Computed values

crystal, space group, case, theory, remark, result, experimental value
2H-MoTe2, P63/mmc, -2% uniaxial strain along [11-20], rev-vdW-DF2, -, V/N 25 A^3/atom, unstrained MoTe2 (P63/mmc): volume = 24.96 Å³/atom (diffraction)
Sc₂ZrN₂S₂, P6̄m2, -, RPBE, doubtful: it includes the strain energy of another functional's geometry, E_form -1.3 eV atom⁻¹, -
ordered GeSe₀.₃₇₅Te₀.₆₂₅, Cm, ε_biax = +3% in the (001) plane, PBEsol, -, strain energy 9.259 meV atom⁻¹; direction-averaged in-plane stress σip (positive for tension) 2.037 GPa, -
Ge2InSbTe5, P3m1, -0.8% uniaxial strain along [1-100], r2SCAN+rVV10, -, "electronic density of states near the Fermi level (within about 0.2 eV) 0.277 states/eV per atom; strain energy 0.337 meV atom⁻¹; uniaxial stress (+ tensile, − compressive) -0.405 GPa", -